formula, space group, system, observed, functional, remark, calculated band-gap energy [eV]
W3Se5S, -, "two-dimensional crystal, +1% biaxial strain in its plane", -, rSCAN, -, 1.7
Hg2Cd2S3Se, P3m1, "-1.5% biaxial strain in the (11-20) plane, other dimensions held", -, revTPSS, -, 0.0
tetragonal LaLuAl2O6, P4/mmm, at 10 GPa, -, HSE06@PBE, -, 5.0
orthorhombic ordered MoS1.5Te0.5, Ima2, on the lattice of Sn2S3Te, -, PBEsol, -, 0.0
pre-perovskite PbTiO3, I4/m, "+1.5% biaxial strain in the (001) plane, other dimensions held", -, PBE, -, 2.4
rhombohedral ordered Cd0.5Mg0.5CS3, R-3, +0.5% biaxial strain in the (0001) plane, -, HSE06@PBE, -, 1.8
monoclinic ordered K3Ta0.5Nb0.5O8, C2, -, -, HSE06@PBE, -, 5.2
trigonal PbSi5Ge6, P3m1, -1% uniaxial strain along [0001], -, PBE, -, 0.0
rhombohedral ScInGa2O6, R3, -0.75% biaxial strain in the (0001) plane, -, PBE, -, 3.0
monoclinic InGaAlSb3, Cm, Cm order with 57% unlike pairs, -, LAK, -, 0.6
tetragonal ordered ZnS0.5Se0.5, P-4m2, -, -, PBE+D3, -, 1.5
cubic Cs4SnS4, P-43m, -, -, PBE+SOC, -, 2.2
tetragonal ordered Ba0.5Sr0.5ZrO3, P4/mmm, "-4.5% biaxial strain in the (001) plane, other dimensions held", -, WC, -, 3.2
rhombohedral CdSn3S4, R-3m, -, -, MS2, doubtful: the gap is so narrow that the bands may be crossed or inverted, 0.1
trigonal ordered W0.5Mo0.5N, P3m1, -2.4% biaxial strain in the (0001) plane, -, PBE, -, 0.0
orthorhombic FeNiB2, Amm2, -2% uniaxial strain along [010], -, PBEsol, -, 0.0
tetragonal KBiRu2O6, P4/mmm, -, -, PBEsol, -, 0.0
cubic Ni2AgSn, Fm-3m, +1.6% biaxial strain in the (111) plane, -, r²SCAN, -, 0.0
trigonal ordered In0.5Al0.5P, P3m1, "+1% biaxial strain in the (0001) plane, other dimensions held", "In0.5Al0.5P (zincblende random alloy, F-43m): smallest direct gap 2.6 eV (film, low-temperature optical absorption)", GLLB-SC, -, 2.3
rhombohedral MgZn5O6, R3, -, -, PBE0@PBE, -, 3.7
trigonal ordered MoSe0.5Te1.5, P3m1, -, -, GW (G0W0 from PBE), -, 1.0
orthorhombic CdZnPbO4, Pmma, -, -, PBEsol, -, 0.0
trigonal ordered Mg0.5Hg0.5Se, P3m1, -, -, r²SCAN+D4, -, 0.7
trigonal Ni2Bi3, P-3m1, -, -, PBEsol, -, 0.0
trigonal cesium scandium molybdate, P-3m1, -, -, HSEsol, -, 5.1
hexagonal Cu7Al2Ga2, P-6m2, +3% uniaxial strain along [1-100], -, PBE+D3(BJ), -, 0.0
rhombohedral ordered GaTe0.5Se0.5, R3m, "+2% biaxial strain in the (0001) plane, other dimensions held", "GaTe0.5Se0.5 (alloy, monoclinic, C2/m): band gap 1.8 eV (nanostructure, photoluminescence)", HSE06@PBE, -, 0.3
tetragonal ordered Hf0.5Zr0.5SiO4, I-4m2, "-2.4% uniaxial strain along [100], other dimensions held", -, HSE06@PBE, -, 7.1
CsAuAgCl3, Ama2, -, -, PBE0@PBE, -, 4.2
Sr2ZrRuO6, I4/m, +4.5% biaxial strain in the (001) plane, -, PBEsol, -, 0.0
tetragonal NaAsTe2, P4/mbm, -, -, SCAN, -, 0.0
tetragonal ordered Sc0.75In0.25N, P4/mmm, -, -, HSE06, -, 1.3